Computed values

Crystal; Space group; Case; Method; Remark; Result; measured
trigonal MgSnO₂; P3m1, No. 156; on the lattice of MgZnO2; vdW-DF2; -; electronic density of states near the Fermi level (within about 0.4 eV) 0.166 states/eV per atom; -
VNiZn; Imm2; -; GGA-PBEsol; -; "calculated density 8.063 g/cm³; mean NN distance 2.501 Å; length of lattice vector a 2.517 Å; lattice parameter b 3.791 Å; lattice parameter c 7.555 Å; avg. NN distance at the Zn site (12 neighbors) 2.571 Å"; -
chalcopyrite CuInSe₂; -; +0.5% biaxial strain in the (001) plane; GGA-PBEsol; -; "E_strained − E_unstrained 0.194 meV atom⁻¹; mean in-plane stress (negative in compression) 0.299 GPa"; -
monoclinic Ba₄GaTaO₈; C2/m, No. 12; +3.6% uniaxial strain along [100]; GGA-PBEsol; -; calculated Eg^dir 3.278 eV; -
wurtzite SiGe; P63mc; -; MS2; -; cell volume per atom 21.4 Å3/atom; -
cubic RuNi₂Ga; Fm3̄m, No. 225; at 8 GPa; GGA-PBEsol; -; net spin moment 0.27 Bohr magnetons per atom; -
tetragonal TaW₆; I4/mmm, No. 139; +0.75% biaxial strain in the (001) plane; GGA-PBE; -; "E_strained − E_unstrained 3.044 meV atom⁻¹; mean in-plane stress (negative in compression) 3.959 GPa"; -
trigonal CaMn₂As₂; P3̄m1, No. 164; +2% biaxial strain in the (0001) plane; GGA-PBE; -; lattice strain Δd/d0 of the (0001) planes -1.026 %; -
hexagonal WP; P6̄m2, No. 187; -; PW91; -; lowest optical-branch frequency at the BZ center (negative for an imaginary mode) 384.1 cm⁻¹; -
orthorhombic Pb₂TiSnO₆; Pmm2, No. 25; -; HSE; -; calculated electronic band gap 3.15 eV; -
tetragonal CoSbO₃; P4mm, No. 99; -1.6% biaxial strain in the (001) plane; rev-vdW-DF2; -; "maximum site-projected spin moment 2.504 μ_B; E_strained − E_unstrained 4.853 meV atom⁻¹; mean in-plane stress (negative in compression) -3.853 GPa"; -
HAlO2; Pnnm; -; GGA-PBEsol; -; structural energy difference relative to the Pa3̄ form -134.6 meV atom⁻¹; -
ilmenite ZnSnO₃; -; -; MACE-MPA-0 (machine-learned potential); -; structural energy difference relative to the R32 form -7.21 meV atom⁻¹; -
Ag; -; -; r²SCAN; -; "mean Fermi speed 14.66 10⁵ m/s; G_VRH 30.41 GPa; polycrystalline Young's modulus (Hill) 83.18 GPa; stiffness matrix element C11 126.4 GPa; stiffness matrix element C12 94.03 GPa; stiffness matrix element C44 46.33 GPa"; shear modulus 28 GPa (single crystal), Young's modulus 76 GPa (fcc, 293 K), C11 124 GPa (single crystal, 300 K), C12 93.4 GPa (single crystal, 293 K), C44 46.12 GPa (single crystal, 293 K, adiabatic)
tetragonal Fe; I4/mmm, No. 139; +3.38% shear strain between [110] and [001]; r²SCAN; -; "electronic density of states near the Fermi level (within about 0.4 eV) 1.150 states/eV per atom; maximum site-projected spin moment 2.358 μ_B"; unstrained Fe (γ (fcc)): ordered moment 0.7 μB (for Fe, precipitates in fcc copper, 1.5-4.6 K, neutron diffraction)
tetragonal SnPbGe₂; P4̄m2, No. 115; -0.75% uniaxial strain along [100]; GGA-PBEsol; doubtful; electronic density of states near the Fermi level (within about 0.2 eV) 0.137 states/eV per atom; -
WO3; Pm-3m; -1% biaxial strain in the (110) plane; GGA-PBEsol; -; lowest optical-branch frequency at the BZ center (negative for an imaginary mode) -269.7 cm⁻¹; -
rhombohedral CdAc₄HgGe₂; R3̄m, No. 166; -; r²SCAN+rVV10; -; calculated electronic band gap 0.00 eV; -
RbWAs2F; P4/mmm; -; PET-MAD-S 1.6 (machine-learned potential); without LO-TO splitting; top zone-centre optical mode 251 cm⁻¹; -
cubic Zn₂C; Fm3̄m, No. 225; -; MACE-MPA-0 (machine-learned potential); -; cell volume per atom 12.0 Å3/atom; -
Zn2InGaO5; P63/mmc; -; GGA-PBE; -; calculated electronic band gap 1.16 eV; band gap 3.16 eV (powder, diffuse reflectance)
rhombohedral Sr₃RhFeO₆; R3̄c, No. 167; -; r²SCAN; -; net spin moment 0.46 Bohr magnetons per atom; -
orthorhombic CsNS; Amm2, No. 38; -; GGA-PBEsol; -; lowest optical-branch frequency at the BZ center (negative for an imaginary mode) 97.11 cm⁻¹; -
cubic LaPbAlNbO₆; F4̄3m, No. 216; at 5 GPa; r²SCAN; -; cell volume per atom 11.8 Å3/atom; -